Computed values

According to GGA-PBEsol, cubic Li₃Sb ((111)-plane biaxial strain: -1.2%) has a calculated lowest direct band-gap energy E_dir of 2.491 eV. Experimentally, Li3Sb (Fm-3m) has a smallest direct gap of 3.1 eV (film, optical).
At the HSE level, CdS (P6₃mc, #186) (lattice fixed to that of CdSe) shows a calculated lowest direct band-gap energy E_dir of 1.600 eV. When unstrained CdS (P63mc) is measured, the band gap is 2.45 eV (298 K).
According to HSE, Sc₂O₃ (R-3c, #167) has a calculated lowest direct band-gap energy E_dir of 6.178 eV. When Sc2O3 (bixbyite, Ia-3) is measured, the band gap is 6.3 eV.
At the GGA-PBE level, pyrochlore Ta₂Sn₂O₇ shows a calculated lowest direct band-gap energy E_dir of 1.642 eV.
According to GGA-PBEsol, Ag₃LiO₂ (Ibam, #72) has a calculated lowest direct band-gap energy E_dir of 0.820 eV.
At the LDA level, Ti₂LaNaO₆ (I-42m, #121) shows a calculated lowest direct band-gap energy E_dir of 2.025 eV.
According to HSE06@PBE, fluorite CaF₂ has a calculated lowest direct band-gap energy E_dir of 9.789 eV. Measurements on it find a smallest direct gap of 12.1 eV (far-UV reflectance).
At the PW91 level, GaScLaN₃ (P3m1, #156) shows a calculated lowest direct band-gap energy E_dir of 0.969 eV.